First-principles data

We ran r²SCAN on PdPtSi(001) [Pnma] and found that its work function Φ is 4.7 eV.
We ran GGA-PBE on the (2-1-11) surface of CsTi3S6 [P-31m] and found that its surface formation energy is 0.3 J/m^2.
When CuGaSe2, doped with 10^17.2 cm⁻³ Li, grown at 915 °C with anion share 1 and copper share 1 is calculated with HSE (33% exact exchange) defect energies with mass action (remark: a lower limit), the log10 concentration at the solubility limit (at./cm³) is 21.50.
We ran r2SCAN+rVV10 on Ce4H(NH2)3N4 [Cm] and found that its crystal density is 5.61 g/cm³, its formation energy with respect to competing phases is 33 meV per atom and its E_coh per atom is 4.71 eV atom⁻¹.
We ran r2SCAN+rVV10 on Ba2MgBi2 [Ibam] and found that its E_form is -1.0 eV atom⁻¹.
When Zr3W2Ga3B [P6_3/mcm] is calculated with r²SCAN, the atomic volume is 16 Å³ per atom.
We ran r2SCAN+U on PbMnO3 [P4mm] and found that its crystal density is 8.51 g/cm³, its formation energy with respect to competing phases is 139 meV per atom and its electronic density of states at the Fermi level N(EF) is 0.10 per eV per atom.
We ran r2SCAN+rVV10, with faces that a learned potential relaxed and DFT didn't on BaYSb [I4/mmm] (face: (0 0 1)) and found that its energy of formation of a 5 nm nanocrystal based on surface slabs optimised with an ML potential instead of DFT is -0.857 eV atom⁻¹.
When LaZr3N5 [Cm] is calculated with r²SCAN, the atomic volume is 15 Å³ per atom.
We ran our DFT code (PBEsol) on Si: silicon with 3 Cu added and 1 Si removed, in charge state +1, structure b9b547 and found that its relative energy (starting structure = 0) is -1.04 eV.
We ran r²SCAN on HgIn2Se4 [I-4] and found that its E_form is -0.6 eV atom⁻¹.
When arsenopyrite-type FeSbS is calculated with GGA-PBEsol, the atomic volume is 16 Å³ per atom. Measurements on FeSbS (P21/c) find a volume of 16.63 Å³/atom (diffraction).
When Ra2BaZrO5 [Ima2] is calculated with r²SCAN, the atomic volume is 20 Å³ per atom.
We ran r2SCAN+rVV10 on HfMoTc2 [Fm-3m] and found that its crystal density is 12.34 g/cm³, its formation energy with respect to competing phases is -34 meV per atom, its E_coh per atom is 6.82 eV atom⁻¹ and its electronic density of states at the Fermi level N(EF) is 0.35 per eV per atom.
We ran r²SCAN on Ni12Sn3Te2 [I-4m2] and found that its E_form is -0.1 eV atom⁻¹.
When LiIrSe2 [P63/mmc] is calculated with HSE06, the theoretical minimum direct band gap is 1.56 eV.
When Gd2ScO4Cl [I4mm] is calculated with r²SCAN, the net magnetization is 0.0 μ_B/atom.
We ran HSE06 on zinc borate phosphate [Cm] and found that its theoretical electronic band gap is 5.3 eV.
We ran GGA-PBEsol on a neutral V_{O} center in BaLaCuO4 [I4mm] (O-rich conditions) and found that its energy of formation is 1.1 eV.
We ran r²SCAN on Ni2Ir2Pt [I4/mmm] and found that its net magnetization is 0.0 μ_B/atom.
When PaCBr [P4/nmm] is calculated with HSE06, the theoretical minimum direct band gap is 1.97 eV.
When beryllium-doped GaAs containing 20 mol% GaP, with a dopant concentration of 10^19 cm⁻³, after growth in 10^−1 bar of hydrogen at 650 °C and anion share 0.57 followed by annealing at 550 °C is calculated with VASP (PBEsol with hybrid band edges), the log10 of the free hole concentration p in cm⁻³ is 18.98, the log10 concentration at the solubility limit (at./cm³) is 19.55 and the supersaturation Δμ is -0.198 eV.
We ran r²SCAN on erbium vanadate [I4_1/a] (remark: 4f moments left out) and found that its net magnetization is 0.0 μ_B/atom.
We ran r²SCAN on SmCdSn [Pnma] (remark: 4f moments left out) and found that its net magnetization is 0.0 μ_B/atom.